Calculations on Cu2MgIn2S5 in Cm with HSE yield an enthalpy of formation of -0.81 eV per atom.

Calculations on Ga10Ge2O19 in #36 with r²SCAN yield a volumetric mass density of 5.03 g/cm3, a formation energy ΔEcp relative to the most competing phases of 60 meV/atom and an E_coh of 4.88 eV per atom.

Calculations on the (111) face of sodalite-type Ca4Al6O13 with r²SCAN (remark: may be polar) yield a surface formation energy of 1.55 J m-2.

Calculations on the (111) face of NiIr3 in #139 with r²SCAN yield a surface formation energy of 2.67 J m-2.

Calculations on Cd5SeS4 in #160 with G0W0 from r2SCAN (with r2SCAN's spin-orbit coupling added) yield a calculated smallest direct gap from G0W0 with spin-orbit coupling of 1.89 eV and a calculated offset of the smallest direct gap above the band gap in G0W0 with SOC of 0.00 eV.

With HSE, we obtain for YMn7O12 in Im-3 a calculated E_gap of 0.00 eV.

With r²SCAN, we obtain for the (110) face of Zn2InPN4 in #7 (remark: may be polar) a surface formation energy of 1.42 J m-2.

With r2SCAN+rVV10, we obtain for LiBa2In3 in #8 a shear modulus of 17 GPa and a modulus of elasticity of 42 GPa.

Calculations on the (101) face of chalcopyrite CuAlS2 with band alignment (HSE06, as a correction to r2SCAN+rVV10) yield a HSE06 driving force for photocatalytic H₂ evolution at pH 7 of 0.90 eV, a depth of the valence band edge below the water oxidation level at pH 7 with the HSE06 hybrid functional of 1.02 eV and a min(HER margin, OER margin) at pH = 7 (HSE06, most stable surface) of 0.90 eV.

Calculations on BiInO4 in #13 with HSE yield a calculated E_gap of 1.18 eV.

Calculations on SeF4 in #19 with r2SCAN+rVV10 yield a cell volume per atom of 14.5 Å^3/atom.

With HSE, we obtain for BeGeAsP in #24 a calculated E_gap of 1.37 eV.

With HSE, we obtain for SrPbBi2TiNb2O12 in #107 a calculated min. direct gap of 3.17 eV.

With r²SCAN, we obtain for Si in dilute solid solution in Ta3C in #166 a solution energy of Si on the C site of 2.11 eV, a heat of solution of silicon on the carbon sublattice at the solubility limit of 4.04 eV and a ΔV per Si-for-C substitution of 11.0 Å^3.

With r²SCAN, we obtain for La9Ni5O19 in #42 (remark: the magnetic order is undecided) a net spin moment of 0.03 μB per atom.

Calculations on LiPH2Se2 in C2/m with r2SCAN+D4 yield a cell volume per atom of 18.4 Å^3/atom.

Calculations on Y3O in #167 with r²SCAN yield a shear modulus of 35 GPa and a modulus of elasticity of 91 GPa.

Calculations on the neutral V_Te defect in Mg3MnTe4 in #121 (under tellurium-rich conditions) with r2SCAN+rVV10 yield a formation energy E_f of 3.92 eV.

Calculations on the (10-14) face of geikielite (MgTiO3) in #148 with r2SCAN+U yield an E_ads(H) on an anion of 0.40 eV.

Calculations on KLaCr2O8 in #14 with r2SCAN+U yield an enthalpy of formation of -2.37 eV per atom.

With r²SCAN, we obtain for the (10-11) face of B6As in #166 a surface formation energy of 2.23 J m-2.

With r2SCAN+rVV10, we obtain for Pb3O2Br2 in #62 a cell volume per atom of 25.1 Å^3/atom. In the lab, it shows a volume of 25.20 Å³/atom (diffraction).

Calculations on the (100) face of ScGeO in #129 with r²SCAN yield a WF of 3.75 eV.

With r²SCAN, we obtain for AuO in F-43m an enthalpy of formation of 0.64 eV per atom.

Calculations on Co2B in #140 with r²SCAN yield a bulk modulus B of 281 GPa.

Calculations on zircon ScVO4 with r2SCAN, of the electrons alone, at long wavelengths yield a birefringence of 0.187 and a refractive index n of 2.160.

Calculations on RbSbClF3 in Pbca with r²SCAN yield a cell volume per atom of 21.3 Å^3/atom.

With r2SCAN+rVV10, we obtain for Y2SbSe in #166 a shear modulus of 45 GPa and a modulus of elasticity of 113 GPa.

With r²SCAN, we obtain for Ag8Mg3Ga4NbF28 in #1 (remark: the magnetic order is undecided) a maximum atomic magnetic moment μ_max of 0.48 μB, a saturation magnetic polarisation Js of 0.02 T and an E(lowest non-FM order) − E(FM) of 0.0 meV per magnetic atom.

Calculations on Na4Ge2Te5 in P-1 with G0W0 from r2SCAN (with r2SCAN's spin-orbit coupling added) yield a calculated offset of the smallest direct gap above the band gap in G0W0 with SOC of 0.06 eV.

With r²SCAN, we obtain for Ti2FeRu4RhB2 in #10 a volumetric mass density of 9.13 g/cm3, a formation energy ΔEcp relative to the most competing phases of -13 meV/atom, an E_coh of 6.29 eV per atom and a DOS at the Fermi level of 0.38 per eV per atom.

Calculations on Mg12Zn11SiSe24 in #6 with HSEsol yield a calculated E_gap of 1.32 eV.